DFT results

MgZrAuZn (F4̄3m, No. 216)
functional: GGA-PBEsol
elastic stiffness coefficient c44: 66.90 GPa
ν (Hill average): 0.328
polycrystalline longitudinal elastic wave velocity vl: 4.390 km/s
vt (polycrystal): 2.223 km/s
elastic-constant Debye temperature TD: 284.4 K

Mg₂GaBiO₆ (R3, No. 146), -4.5% biaxial strain in the (10-10) plane, other dimensions held
functional: r²SCAN+D4
average electronic part of the relative permittivity: 4.320
n∞ (orientational average): 2.078

Co2NiAl (P4/mmm), at 12 GPa
functional: EAM (force field)
remark: doubtful: it relaxed to a cell whose proportions differ from the given one's by over 8%; without LO-TO splitting
highest optical phonon frequency at Γ: 378 1/cm

K₂YO₆I (Fm3̄m, No. 225), +3% biaxial strain in the (001) plane, other dimensions held
functional: GGA-PBEsol
computed energy gap: 1.8 eV

Ba2TcH7 (Cm)
functional: HSE06 hybrid DFT
min. optical phonon freq. at Γ (imag. as negative): 45.99 1/cm

Ba2TiNbO6 (Fm-3m), at 4 GPa
functional: GGA-PBEsol
resistivity ρ at 300 K: 14 μΩ·cm

TaMo2AlB8 (P6/mmm)
functional: GGA-PBEsol
min. optical phonon freq. at Γ (imag. as negative): 95.38 1/cm
phonon-limited basal-plane resistivity at 300 K: 22.56 μΩ·cm
ρc (phonon-limited, 300 K): 56.56 μΩ·cm
total EPC strength λ: 0.650
electron mean free path λ (300 K): 4.453 nm

ordered In₂S₂.₅Te₀.₅ (C2/m, No. 12)
functional: HSE06 hybrid DFT
formation energy from the elements: -0.5 eV per atom

Ca₃GaO (Pm3̄m, No. 221), +0.8% biaxial strain in the (001) plane
functional: MACE-MPA-0 (machine-learned potential)
V/N: 22 Å³/atom

Li₂CrOF₅ (Cm, No. 8)
functional: AM05
magnetic moment per atom: 0.1 μB per atom

ordered Cd₀.₂₅Zn₀.₇₅Se (R3m, No. 160), -2.4% biaxial strain in the (11-20) plane
functional: r²SCAN+D3(BJ)
V/N: 23 Å³/atom

Mg2In3AlO8 (R-3m), on the lattice of Cd2In3AlO8
functional: HSE06 hybrid DFT
computed Eg^dir: 3.285 eV

KAgMgS₂ (P2/c, No. 13)
functional: AM05
V/N: 25 Å³/atom

ZnAlAsSe (R3m, No. 160)
functional: PBEsol+D3(BJ)
electron band mass: 0.12 m₀

VIr₂Zn (P4/mmm, No. 123), -1% biaxial strain in the (001) plane
functional: GGA-PBEsol
average DOS within approximately ±0.2 eV of the Fermi level: 0.763 states/eV per atom
average Fermi velocity: 4.998 10⁵ m/s
E_strain: 2.119 meV atom⁻¹
mean in-plane stress σ∥ (positive = tensile): -2.660 GPa

AgCuS (P6₃/mmc, No. 194)
functional: HSE03
min. optical phonon freq. at Γ (imag. as negative): 17.05 1/cm

OsSi4As4 (P1)
functional: r2SCAN meta-GGA
harmonic average of the effective mass of holes over crystal directions: 0.870 m₀

LaAu₅ (F4̄3m, No. 216)
functional: r²SCAN+rVV10
average DOS within approximately ±0.2 eV of the Fermi level: 0.503 states/eV per atom

Sc₂Se₃ (P2₁/m, No. 11)
functional: r²SCAN+D3(BJ)-ATM
average electronic part of the relative permittivity: 7.911
n∞ (orientational average): 2.813

ordered Ti₀.₅Zr₀.₅O₂ (Pmc2₁, No. 26), on the lattice of TiGeO4
functional: GGA-PBEsol
computed Eg^dir: 3.454 eV
expt.: unstrained Ti0.5Zr0.5O2 (alloy, Pbcn): band gap 3.65 eV (diffuse reflectance at room temperature)

La₂PtAu (Amm2, No. 38)
functional: BEEF-vdW
average DOS within approximately ±0.2 eV of the Fermi level: 0.883 states/eV per atom
average Fermi velocity: 4.292 10⁵ m/s

P₂O₂Te (I4/mmm, No. 139)
functional: DFT-LDA
formation energy from the elements: -0.5 eV per atom

monoclinic Ga₂Se₃, +0.8% biaxial strain in the (001) plane
functional: GGA-PBEsol
V/N: 25 Å³/atom
expt.: unstrained Ga2Se3 (Cc): volume 24.56 Å³/atom (diffraction)

CaAg₂Zn₂ (I4/mmm, No. 139)
functional: DFT-LDA
V/N: 19 Å³/atom